Compound; Symmetry; System; Theory; Remark; Result; experiment
SrCuSn; P6₃/mmc; -; GGA-PBEsol; without LO-TO splitting; highest optical phonon frequency at Γ 204 cm⁻¹; -
HgZn₂Se₃; Imm2; -; GGA-PBEsol; -; "direction-averaged hole mass mh (harmonic mean) 0.090 m_e; isotropic shear modulus μ (Hill approximation) 23.04 GPa; Hill-averaged Young's modulus 61.27 GPa; Hill-averaged Poisson ratio 0.330; longitudinal wave velocity of the polycrystalline aggregate 3.742 km/s"; -
Sc₃GeSe₂; Immm; +1.5% uniaxial strain along [100]; TM; -; "average DOS within approximately ±0.2 eV of the Fermi level 0.329 states/eV per atom; strain-induced change in total energy 1.449 meV atom⁻¹; uniaxial stress (tension positive) 1.826 GPa"; -
elpasolite Cs₂KCuF₆; -; -0.8% biaxial strain in the (111) plane; HSE; -; theoretical band gap Eg 4.19 eV; -
NbRuIrCo; Pmmm; -; LAK; doubtful: it includes the strain energy of another functional's geometry; formation energy per atom -0.20 eV atom⁻¹; -
Pt₂Cu₃Ag₃; Fmmm; -; r2SCAN+D3(BJ)-ATM+SOC; -; average volume per atom 14.5 Å³ per atom; -
Cd2SnSiP4; I-4; -1.2% biaxial strain in the (110) plane; DFT-LDA; -; theoretical band gap Eg 1.07 eV; -
KMnS₂; I-4m2; -; r²SCAN; not the ground state; "average DOS within approximately ±0.2 eV of the Fermi level 0.404 states/eV per atom; mean Fermi speed 3.333 10⁵ m/s; near-EF spin polarization 100 %; largest on-site spin moment 3.843 Bohr magnetons"; -
layered LiRhO₂; -; -; HSE; -; theoretical band gap Eg 3.37 eV; -
MgHg₂Te₃; I-4m2; -; GGA-PBEsol; -; average volume per atom 34.1 Å³ per atom; -
AuGa; Pnma; -; HSE; doubtful: it relaxed to a cell whose proportions differ from the given one's by over 8%; min. optical phonon freq. at Γ (imag. as negative) 33.77 cm⁻¹; -
Hg₄SSe₂Te; C2/m; -; GGA-PBEsol; -; incompressibility 66 GPa; -
MgIn₂SeSTe₂; P1; -; r2SCAN+SOC; -; average volume per atom 31.8 Å³ per atom; -
Be₄ZnCd₃Se₈; P1; -; GGA-PBEsol; -; formation energy per atom -0.67 eV atom⁻¹; -
WMoPt2; P4/mmm; -; DFT-LDA; -; formation energy per atom -0.25 eV atom⁻¹; -
HfRe; Pm-3m; -; HSE; doubtful: it includes the strain energy of another functional's geometry; formation energy per atom -0.31 eV atom⁻¹; -
ScZr₃C; Pm-3m; -; HSE; -; "average DOS within approximately ±0.2 eV of the Fermi level 0.792 states/eV per atom; isotropic shear modulus μ (Hill approximation) 65.90 GPa; Hill-averaged Young's modulus 168.1 GPa; C11 215.0 GPa; C12 79.30 GPa; C44 64.62 GPa"; -
Mg₂Cd₂SeTe₃; Fmm2; -; optPBE-vdW; -; "speed of sound (shear waves, polycrystal) 1.692 km/s; θD from elastic constants 175.3 K"; -
Hf₂GeN₄; I-42d; -; r2SCAN+D3(BJ); doubtful: the cell and its end members may not have kept one structure; formation energy referenced to the I-43d phases of Hf₃N₄ and Ge₃N₄ 51.64 meV atom⁻¹; -
Ag₂CdSnSe₂Te₂; Fmm2; -; PET-OMAD-S (machine-learned potential); without LO-TO splitting; highest optical phonon frequency at Γ 202 cm⁻¹; -
CsInBr₃; Imm2; -4.5% biaxial strain in the (001) plane; GGA-PBEsol; -; "min. optical phonon freq. at Γ (imag. as negative) 17.36 cm⁻¹; orientationally averaged electronic relative permittivity εr,∞ 3.242; long-wavelength index of refraction (isotropic average) 1.800"; -
stannous sulfide (SnS); Pnma; +2.4% uniaxial strain along [001]; PBEsol on HSE06 bands with spin–orbit coupling; doubtful: it relaxed to a cell whose proportions differ from the given one's by over 8%; "300 K electron mobility averaged over x, y and z 173.8 cm2/V·s; electron mobility along the stress direction at 300 K 180.0 cm2/V·s; electron mobility μe at 300 K averaged over directions normal to the stress axis 170.7 cm2/V·s; hole mobility at 300 K averaged over x, y and z 21.90 cm2/V·s; hole mobility along the stress direction at 300 K 30.81 cm2/V·s; average hole mobility perpendicular to the stress at 300 K 17.44 cm2/V·s"; SnS (Pnma): electron mobility = 92 cm²/(V s) (single crystal, 1.7e+18 carriers per cm³, 298 K, n-type, S-deficient SnS1-x (Sn:S about 1:0.96)), hole mobility = 7.32 cm²/(V s) (polycrystal, 9e+14 carriers per cm³, 295 K, Hall mobility, van der Pauw Hall effect)
Mg₃AgCu₂; P-3m1; -; PET-OMat-S (machine-learned potential); -; "C44 27.62 GPa; Hill-averaged Poisson ratio 0.292; longitudinal wave velocity of the polycrystalline aggregate 4.580 km/s; speed of sound (shear waves, polycrystal) 2.484 km/s; θD from elastic constants 323.7 K"; -
Nb₂Ni; Fmmm; -; GGA-PBEsol; -; "density ρ 8.985 g cm⁻³; nearest-neighbor distance averaged over all atoms 2.593 Å; unit-cell parameter a 3.526 Å; b 4.166 Å; c-axis lattice parameter 12.31 Å; average nearest-neighbor distance at the 12-coordinate Ni site 2.714 Å"; -
SrGa₃Al₄; P4/mmm; -; HSE12; -; theoretical band gap Eg 0.00 eV; -
MnCoNiCd; F-43m; -; GGA-PBEsol; -; min. optical phonon freq. at Γ (imag. as negative) 187.8 cm⁻¹; -
Ga2Al3N3As2; Imm2; -; GGA-PBEsol; -; incompressibility 121 GPa; -
Cs₃CuF₆; P-1; at 4 GPa; r²SCAN; -; net magnetization 0.20 μ_B/atom; -
Hf₃Sn; Pm-3n; -; HSE; -; average DOS within approximately ±0.2 eV of the Fermi level 0.950 states/eV per atom; -
Ba₂CN₂Cl₂; C2/m; on the lattice of Sr2CN2Cl2; TPSSh; -; theoretical band gap Eg 5.16 eV; -
Hf₃Al₂B₄; R32; +1.6% uniaxial strain along [1-100], other dimensions held; DFT-LDA; -; "average DOS within approximately ±0.2 eV of the Fermi level 0.125 states/eV per atom; strain-induced change in total energy 3.440 meV atom⁻¹; uniaxial stress (tension positive) 5.714 GPa"; -
LiInO2; I41/amd; -; G0W0+BSE; -; refractive index n at 589 nm with electron-hole interaction 2.083; -